First-principles data

Crystal & Symmetry & Method & Volume [Å^3/atom] & measured \\
\hline
rhombohedral Zn$_{4}$NdSbAs$_{3}$ & No. 160 & DFT (r2SCAN) & 23.0 & - \\
orthorhombic Ir$_{6}$Mn$_{6}$Ta & No. 65 & DFT (r2SCAN) & 14.3 & - \\
cubic Zn$_{3}$Ni$_{4}$As & No. 229 & DFT (r2SCAN) & 11.8 & - \\
rhombohedral Tm$_{2}$CO & No. 166 & DFT (r2SCAN) & 14.3 & - \\
monoclinic IrLi$_{2}$O$_{4}$ & No. 13 & DFT (r2SCAN) & 10.7 & - \\
CeCoGa & C2/m & DFT (r2SCAN) & 18.1 & - \\
AgNbSe2 & P63mc, hexagonal & DFT (r2SCAN) & 20.8 & - \\
tetragonal TcBaSi & No. 129 & DFT (PBE) & 30.0 & - \\
cubic Ba$_{3}$PCl$_{3}$ & No. 221 & r2SCAN+rVV10 & 36.8 & - \\
orthorhombic NbTiO$_{4}$ & No. 65 & DFT (PBE) & 11.3 & - \\
NaBa4CuO4(CO3)2 & I-42m & DFT (r2SCAN) & 14.5 & - \\
tetragonal Mn$_{2}$OI$_{2}$ & No. 139 & r2SCAN+U+rVV10 & 25.0 & - \\
BaFeO2F & P4/mmm & DFT (PBE) & 13.3 & - \\
monoclinic ThBi$_{3}$O$_{4}$F$_{5}$ & No. 11 & DFT (r2SCAN) & 15.3 & - \\
NaCo2F6 & P1 & r2SCAN+U & 12.5 & - \\
trigonal Ti$_{2}$K$_{3}$F$_{9}$ & No. 150 & r2SCAN+U & 15.7 & - \\
monoclinic RbNaN$_{2}$O$_{6}$ & No. 5 & DFT (r2SCAN) & 15.2 & - \\
cubic ZnS & No. 220 & DFT (r2SCAN) & 19.0 & ZnS (10-layer polytype, P63mc): volume 19.76 Å³/atom (diffraction) \\
orthorhombic MoScB$_{4}$ & No. 63 & DFT (r2SCAN) & 9.1 & - \\
tetragonal BaHI & No. 129 & DFT (r2SCAN) & 29.3 & volume 28.73 Å³/atom (diffraction) \\
orthorhombic SnCu$_{2}$Li & No. 59 & DFT (r2SCAN) & 14.5 & - \\
orthorhombic ordered PSe$_{0.5}$S$_{0.5}$ & No. 36 & r2SCAN+rVV10 & 27.1 & - \\
hexagonal AlNiLu & No. 189 & DFT (r2SCAN) & 17.0 & - \\
orthorhombic VI$_{2}$ & No. 58 & r2SCAN+U+rVV10 & 31.6 & - \\